First-principles data

When Ga1 Hf1 O6 Ta1 in P4$_{2}$nm (under 7.5 GPa pressure) is calculated with PBE, the a-axis lattice constant is 4.694 Å, the lattice parameter c is 9.255 Å, the mass density is 8.551 g/cm3, the ⟨d$_{NN}$⟩ is 1.995 Å and the ⟨d$_{NN}$⟩ (Hf site, 6-fold coordination) is 2.068 Å.
We ran LDA on Gd2 O1 Se2 in Pnma and found that its largest atomic spin magnetic moment is 6.867 Bohr magnetons.
When cubic perovskite PbGeO$_{3}$ is calculated with PBEsol, the V/N is 11.3 Å³/atom. In the lab, PbGeO3 (R-3) shows a volume of 17.08 Å³/atom (293 K, diffraction).
We ran MS2 on O2 Si1 in P1 (remark: doubtful: it includes the strain energy of another functional's geometry) and found that its E$_{form}$ is -2.88 eV atom⁻¹. Measurements on O2 Si1 (phase not stated) find a formation enthalpy of -3.144 eV/atom (298 K, rotating bomb calorimetry).
We ran SCAN on a free-standing 2D crystal of Cu1 In1 Se2 (cell parameters taken from CuInTe$_{2}$) and found that its E$_{vac}$ − E$_{VBM}$ is 5.47 eV.
We ran MACE-MPA-0 (machine-learned potential) on Nb1 O6 Sc1 Sr2 in Amm2 ((010) biaxial strain, ε = +3%) and found that its total energy per atom referenced to zero strain is 17.61 meV/atom and its average in-plane normal stress (+ tensile, − compressive) is 6.296 GPa.
When Ir2 O8 Ta1 W1 in Cmm2 is calculated with PBEsol, the V/N is 11.2 Å³/atom.
We ran PBEsol on B2 CoAl in Pm-3m (on the lattice of CoFe) (remark: without LO-TO splitting) and found that its highest phonon wavenumber at q = 0 (without LO–TO splitting) is 358 1/cm.
When Ni1 Si1 in Pmmn is calculated with RPBE, the DOS near E$_{F}$ (about ±0.2 eV) is 0.299 states/eV per atom and the average band velocity magnitude at E$_{F}$ is 5.601 10⁵ m/s.
When Ni1 V2 in Fm-3m (under 6 GPa pressure) is calculated with WC, the DOS near E$_{F}$ (about ±0.2 eV) is 1.828 states/eV per atom and the average band velocity magnitude at E$_{F}$ is 2.426 10⁵ m/s.
When La1 N4 Sc3 in Cmmm (P-1-type ordering) is calculated with PBEsol (remark: doubtful: it includes the strain energy of another functional's geometry), the E$_{form}$ is -1.96 eV atom⁻¹.
We ran PBEsol on Ga1 N3 Sc1 Y1 in P3m1 and found that its m$_{e}$* is 0.35 mₑ.
When Bi1 Cl1 Te1 in P6$_{3}$mc ((0001)-plane biaxial strain: +4.5%, cell clamped out of plane) is calculated with PBE+D3(BJ) (remark: doubtful), the mean high-frequency relative permittivity is 8.913 and the n$_{∞}$ (orientational average) is 2.985.
We ran PBE on NaRuO2 in R-3m and found that its a-axis lattice constant is 3.103 Å, its lattice parameter c is 15.98 Å, its mass density is 5.832 g/cm3, its ⟨d$_{NN}$⟩ is 2.170 Å, its min. O–1NN distance is 2.099 Å and its first-shell O bond distance (max.) is 2.099 Å. Measurements on it find a = 3.018, c = 16.493 Å (diffraction).
We ran PBEsol on Cu2 Ti1 Zr1 in Amm2 ((100) biaxial strain, ε = +0.8%) and found that its theoretical band gap is 0.00 eV.
We ran PBE on TaVO5 in Cmmm (on the lattice of TaNbO5) and found that its ⟨d$_{NN}$⟩ is 1.901 Å and its ⟨d$_{NN}$⟩ (V site, 5-fold coordination) is 1.901 Å.